First-principles data

At the PBE level, Ba2VCl6 in Fm-3m shows a volume per atom of 25.8 A^3/atom.
According to PBE, YSbF8 in P4_2/mmc has a net spin moment of 0.00 μB per atom.
According to r2SCAN, Sr3V2H2O5 in Immm has a volume per atom of 12.3 A^3/atom.
According to r²SCAN+U, Cd2GeO4 in Fd-3m has a volume per atom of 12.5 A^3/atom. As measured, Cd2GeO4 (Pnma) has a volume of 13.54 Å³/atom (diffraction).
According to r2SCAN, Zr2Mn3Co3Ir2 in R-3m has a net spin moment of 1.46 μB per atom.
According to HSE06, LuCuS2 in Pnma has a calculated smallest direct band-gap energy Eg,dir of 2.75 eV.
According to PBE, MnV(BO3)2 in R-3 has a volume per atom of 9.3 A^3/atom.
According to PBE, calcium metaborate (CaB2O4) in Ama2 (no spin) has a ΔEf of -2.67 eV per atom. As measured, CaB2O4 (Pbcn) has a formation enthalpy of -2031 kJ/mol (298 K).
According to r2SCAN, CsCuF4 in P4/mmm has a volumetric mass density of 4.79 g/cm³, a signed distance to the hull of all other phases (positive above) of -20 meV/atom and a cohesion energy of 3.55 eV per atom.
According to HSE06, thallium magnesium chloride (TlMgCl3) in Cmcm has a calculated band gap of 4.38 eV.
At the r2SCAN level, Ba2CrO3 in Immm shows a ΔEf of -2.56 eV per atom.
According to r²SCAN+rVV10, RbAlSb2 in P-42_1m has a calculated band gap of 1.37 eV.
According to PBE, CsGaTe2 in C2 has a volume per atom of 41.6 A^3/atom. Experimentally, CsGaTe2 (C2/c) has a volume of 38.40 Å³/atom (diffraction).
At the PBE level, PbNb2S3 in P-6m2 shows a net spin moment of 0.00 μB per atom.
At the r²SCAN+rVV10 level, TiSbTe2 in R-3m shows a volume per atom of 28.8 A^3/atom.
According to HSEsol, MgAl2Se4 in Fd-3m has a calculated smallest direct band-gap energy Eg,dir of 2.60 eV, a volumetric mass density of 4.31 g/cm³ and a signed distance to the hull of all other phases (positive above) of 20 meV/atom.
At the r2SCAN level, Ba3InO4F in P-43m shows a calculated band gap of 3.23 eV.
At the r2SCAN level, TlAuF4 in Immm shows a net spin moment of 0.00 μB per atom.
According to r2SCAN, K2MnS6 in R-3 has a net spin moment of 0.00 μB per atom.
According to r²SCAN+rVV10, BaZnBr4 in I4_1/amd has a volume per atom of 36.5 A^3/atom.
At the r²SCAN+U level, NaFe2Mo3O12 in P-1 shows a volumetric mass density of 3.93 g/cm³ and a signed distance to the hull of all other phases (positive above) of 5 meV/atom.
At the PBEsol level, LiLuOF2 in P21/c shows a volumetric mass density of 6.77 g/cm³.
At the r2SCAN level, MnAg11O2 in C2/m shows a ΔEf of -0.41 eV per atom.
At the G₀W₀@r²SCAN level, HgAu2S2 in P2_1 (start: r²SCAN) shows a minimum direct G0W0 band gap (r2SCAN starting point) of 2.04 eV and a smallest vertical gap minus band gap by single-shot GW on r2SCAN orbitals of 0.05 eV.
According to r²SCAN+U, ferric phosphate (FePO4) in C222_1 has a calculated smallest direct band-gap energy Eg,dir of 3.11 eV.
According to r2SCAN, the (221) surface plane of CsCl-type nickel titanium (no spin) has a surface formation energy of 2.02 J/m2.
According to r²SCAN+rVV10, Ba3SbI3 in Pm-3m has a calculated band gap of 1.04 eV.
At the r2SCAN level, Li3U4O12 in Im-3 shows a volumetric mass density of 7.53 g/cm³, a signed distance to the hull of all other phases (positive above) of 30 meV/atom, a cohesion energy of 6.38 eV per atom and an electronic DOS g(EF) of 0.76 per eV per atom.
According to r2SCAN, Mg4Ge2MoO11 in C2 (no spin) has a volumetric mass density of 2.96 g/cm³ and a cohesion energy of 5.22 eV per atom.
At the r2SCAN level, Ba7Co2O10 in I4/mmm shows a volume per atom of 17.8 A^3/atom.
According to r2SCAN, NaBiO2 in C2/c has a volumetric mass density of 7.06 g/cm³, a signed distance to the hull of all other phases (positive above) of -19 meV/atom and a cohesion energy of 3.74 eV per atom.
According to HSE06, MgTaO2N in Cc has a net spin moment of 0.00 μB per atom.